DFT results

Within PW91, a sheet of VSSe is found to have a magnetization M of 0.19 μB/atom.

Within LDA (VWN), CuIn4GaS8 (space group F-43m) is found to have a near-Fermi-level density of states (DOS, window half-width ≈ 0.4 eV) of 0.086 states/eV per atom.

When unstrained Se (P3121) is measured, the volume is 26.10 Å³/atom (diffraction). Within MACE-MPA-0+D3(BJ) (machine-learned potential), t-Se (+2% uniaxial strain parallel to [11-20]) is found to have a mean atomic volume of 28.9 Å3/atom.

Within PET-OMat-S+D3(BJ) (machine-learned potential), SnPbAs2 (space group R3m) is found to have a second-order elastic constant C11 of 55.99 GPa, a second-order elastic constant C12 of 19.98 GPa, a second-order elastic constant C13 of 14.53 GPa, a second-order elastic constant C33 of 35.22 GPa and a second-order elastic constant C44 of -10.92 GPa.

Within rev-vdW-DF2, NbPI (space group P-6m2) is found to have a ΔHf of -0.31 eV/atom.

Within rev-vdW-DF2, FeSe (space group P4/nmm) ((001) biaxial strain, ε = -1.5%) (remark: doubtful) is found to have a strain along the (001) plane normal of 1.406 %.

Within DFT-LDA, Sn4S5Se3 (space group Cm) (ordered, space group Cm, 33% unlike pairs) (remark: doubtful) is found to have a harmonic average of the effective mass of holes over crystal directions of 0.702 m0.

Within GGA-PBE, ZnMg3S4 (space group Pm-3m) (-2.25% (001) biaxial strain, out-of-plane dimension fixed) is found to have an energy relative to the unstrained structure of 11.07 meV atom⁻¹ and a mean in-plane stress σ∥ (positive = tensile) of -4.782 GPa.

A sheet of MoS2 (+4% biaxial strain in its plane) was studied in HSE, where its ionization potential equals 6.16 eV.

LaIn3 (space group Pm-3m) was studied in r²SCAN (remark: doubtful), where its ⟨vF⟩ equals 5.782 10⁵ m/s.

AuSb3 (space group I4/mmm) was studied in PW91 (remark: doubtful: it includes the strain energy of another functional's geometry), where its ΔHf equals 0.31 eV/atom.

Within GGA-PBE, Eu2STe (space group P4/mmm) (-1% uniaxial strain parallel to [001]) is found to have a length of lattice vector a of 4.400 Å, a c lattice constant of 6.169 Å, a mass density of 6.445 g/cm^3, a ⟨dNN⟩ of 3.085 Å, a smallest first-neighbour distance of tellurium of 3.085 Å and a longest Te–neighbour distance in the first coordination sphere of 3.111 Å.